First-principles data

Compound & Symmetry & System & experimental value & Functional & Result \\
\hline
Ga2SrBa2 & P-3m1 & - & - & GGA-PBEsol & lowest optical phonon at the zone centre (negative if imaginary) 56.70 cm⁻¹; resistivity from phonons at 300 K (in the basal plane) 110.2 μΩ cm; resistivity from phonons at 300 K (along c) 92.23 μΩ cm; electron-phonon coupling constant λ 0.520; electrons' mean free path at 300 K 3.085 nm \\
SnInAg2Sb2 & R3m & - & - & GGA-PBEsol & lowest optical phonon at the zone centre (negative if imaginary) 35.08 cm⁻¹ \\
InTi6Ge & P-6m2 & - & - & HSE & lowest optical phonon at the zone centre (negative if imaginary) 122.1 cm⁻¹ \\
Hg2Ge2P3As & C2 & - & - & r²SCAN & lowest optical phonon at the zone centre (negative if imaginary) 35.12 cm⁻¹ \\
rutile GeO2 & P42/mnm & -2% uniaxial strain along [110] & unstrained GeO2 (P42/mnm): electronic permittivity = 4.1 (in the basal plane); unstrained GeO2 (crystalline, 6-coordinated Ge, P42/mnm): refractive index = 2.016 (at 589 nm, mean over crystal directions if anisotropic) & r²SCAN+D3(BJ) & lowest optical phonon at the zone centre (negative if imaginary) 159.1 cm⁻¹; mean electronic relative permittivity 3.958; long-wavelength refractive index (mean over directions) 1.990 \\
B1 CdSe & - & +2% (001) biaxial strain & - & r²SCAN & lowest optical phonon at the zone centre (negative if imaginary) 54.72 cm⁻¹ \\
Al2GaN3 & Imm2 & - & - & GGA-PBEsol & lowest optical phonon at the zone centre (negative if imaginary) 211.2 cm⁻¹; mean lattice thermal conductivity at 300 K 105.2 W/(m K); mean lattice thermal conductivity at 300 K with a single isotope of each element 110.0 W/(m K) \\
SnTiSe4 & P2221 & - & - & GGA-PBEsol & lowest optical phonon at the zone centre (negative if imaginary) 24.56 cm⁻¹ \\